DFT results

DFT-PBEsol run on TiHf2NbO8 (Pmmm), +2.4% biaxial strain in the (100) plane, other dimensions held finished: magnetic moment = 0.03 μB/atom
DFT-PBE run on rutile-type zirconia, -1.2% biaxial strain parallel to (100) finished: energy relative to the unstrained cell = 3.549 meV/atom, mean in-plane stress, positive in tension = -3.441 GPa
MACE-MPA-0+D3(BJ) (machine-learned potential) run on cubic lead titanate, Pmmm initial structure finished: energy relative to the Pm-3m structure = 0.00 meV/atom
DFT (r2SCAN) run on C2 Si1 Ti1 (#156) finished: bulk modulus = 192 GPa
PET-MAD-S 1.6 (machine-learned potential) run on In3AlP4 (Amm2) finished: volume = 24.3 Å³/atom
rigid-ion Morse (force field) run on zirconium titanium oxide Zr₃Ti₂O₁₀ (#139) finished: lowest optical phonon at the zone centre (negative if imaginary) = -131.0 cm⁻¹
DFT-PBE run on indium aluminum antimonide InAlSb₂ (#156) (remark: without LO-TO splitting) finished: highest zone-center phonon = 296 cm-1
DFT-PBEsol run on CuAl₅ intermetallic (#38) finished: volume = 15.4 Å³/atom
DFT (r2SCAN) run on hafnium zirconium titanium nitride HfZrTiN₃ (#12) finished: volume = 11.1 Å³/atom
GW (G0W0@PBE) run on indium aluminum antimonide In₂AlSb₃ (#156) finished: calculated smallest direct gap = 0.685 eV
optB88-vdW run on Cs1 O8 P2 Sb1 (#147), -1.6% [0001] uniaxial strain finished: electron effective mass = 1.13 m_e
PET-OMat-S (machine-learned potential) run on As1 B1 In1 P1 (#17) finished: energy relative to the Pm order = -4.024 meV/atom
r2SCAN+SOC run on simple cubic tin finished: mean Fermi velocity = 13.91 10⁵ m/s
HSE06@PBE run on magnesium zinc aluminum oxide MgZnAl₄O₈ (#216), +1.5% biaxial strain parallel to (111) finished: calculated smallest direct gap = 6.051 eV
DFT (r2SCAN) run on C8 Si5 Zr3 (#156), +2% [0001] uniaxial strain finished: electron effective mass = 0.86 m_e
PBE+D3(BJ) run on S1 Se5 V2 Zr1 (#156), -1.2% biaxial strain parallel to (0001) finished: density of states within about 0.2 eV of the Fermi level = 0.444 states/eV per atom, spin polarisation near the Fermi level = 21.30 %, largest spin moment on one atom = 0.921 μB, energy relative to the unstrained cell = 2.139 meV/atom, mean in-plane stress, positive in tension = -1.159 GPa
DFT-PBE run on Ti3Sb (Pm-3n) finished: formation energy = -0.38 eV/atom
PBE+U run on lithium chromium silver oxide LiCr₃Ag₄O₈ (#166) finished: volume = 11.7 Å³/atom
PBE+D3(BJ) run on Ga2 Na2 Se3 Te1 (#160) finished: density of states within about 0.2 eV of the Fermi level = 0.906 states/eV per atom
DFT (r2SCAN) run on AuCuSn₂ intermetallic (#156), -3.6% biaxial strain parallel to (0001) finished: volume = 19.9 Å³/atom
DFT-PBE run on ZrTiSe4 (P21/m) finished: volume = 22.4 Å³/atom [experimental value: ZrTiSe4 (P2/m): volume = 23.13 Å³/atom (diffraction)]
DFT-PBEsol run on lithium tin carbide Li₂Sn₂C₃ (#160) finished: density = 4.916 g/cm³, mean distance to the nearest neighbour = 2.160 Å, lattice constant a = 3.492 Å, lattice constant c = 27.57 Å, mean distance from the Li site to its first shell of neighbours = 2.204 Å
DFT (LDA) run on titanium tantalum silicide TiTaSi₄ (#11), P21/m chemical order, 67% hetero-pairs finished: formation energy = -0.52 eV/atom
DFT (r2SCAN) run on lead germanide PbGe (#164) finished: density = 7.289 g/cm³, mean distance to the nearest neighbour = 2.668 Å, lattice constant a = 4.473 Å, lattice constant c = 14.72 Å, mean distance from the Pb site to its 4 nearest neighbours = 2.782 Å
SevenNet-0 (machine-learned potential) run on CoZrP2 (P4/nmm) finished: volume = 14.5 Å³/atom
GW (G0W0@PBE) run on 2H-MoTe2 (P63/mmc) finished: calculated smallest direct gap = 1.216 eV [experimental value: smallest direct gap = 1.03 eV (room-temperature photoluminescence)]
DFT (r2SCAN) run on Hf2CrN3 (C2/m), C2/m order (remark: doubtful: it includes the strain energy of another functional's geometry) finished: energy relative to the C2/c order = 44.61 meV/atom
PBEsol+D3(BJ) run on CdIn2Se2Te2 (C2), +3% uniaxial strain along [100], other dimensions held finished: electron effective mass = 0.08 m_e
DFT-PBE run on titanium dioxide (#194) finished: formation energy = -3.01 eV/atom [experimental value: TiO2 (rutile, P42/mnm): formation enthalpy = -218 kcal/mol (298 K)]
GFN1-xTB (tight binding) run on Ge2 Si1 (#31) finished: volume = 23.5 Å³/atom
DFT (LDA) run on ruthenium zirconium nickel silicide RuZr₃Ni₂Si₃ (#156) finished: calculated band gap = 0.00 eV
DFT (r2SCAN) run on MoRuPt4Si6 (Pm) finished: calculated band gap = 0.00 eV